[r²SCAN+rVV10] Ag2Au4Pt3(130) slab (space group C2/m): work function = 5.04 eV
[r²SCAN+rVV10] Ge5SbTe7 (space group Cm): volume = 28.1 Å³ per atom
[r²SCAN] magnesium aluminum oxide (space group P21/m): calculated density = 3.59 g/cm3, decomposition energy ΔE_d (compound minus competing phases) = 68 meV per atom, cohesive energy (E_coh) = 6.08 eV per atom; vs experiment: MgAl2O4 (Fd-3m): cohesive energy 6.101 eV per atom; MgAl2O4 (spinel, Fd-3m): density 3.58 g/cm³ (transparent ceramic)
[r²SCAN] GaLaN2 (space group P4/nmm): enthalpy of formation = -0.96 eV per atom
[r²SCAN] NaNpO3 (space group Pnma): largest site-resolved magnetic moment = 1.75 Bohr magnetons, magnetization = 0.33 T, lowest energy among non-FM spin configurations, referenced to FM = 9 meV per magnetic atom
[r²SCAN+rVV10] W3TeS5 (space group Cmc21): calculated density = 7.91 g/cm3, decomposition energy ΔE_d (compound minus competing phases) = 22 meV per atom, cohesive energy (E_coh) = 5.53 eV per atom
[an estimate of Ce³⁺'s light (PBEsol ΔSCF and a learned potential's force constants)] calcium strontium orthosilicate (space group Pnma): predicted Stokes shift ΔS of the Ce³⁺ activator = 0.38 eV, predicted full width at half maximum of each of the two Ce³⁺ emission sub-bands at 300 K = 257 meV
[r²SCAN] Ga5GeO14Y3 (space group P321), spin-unpolarized: theoretical VBM–CBM gap = 4.03 eV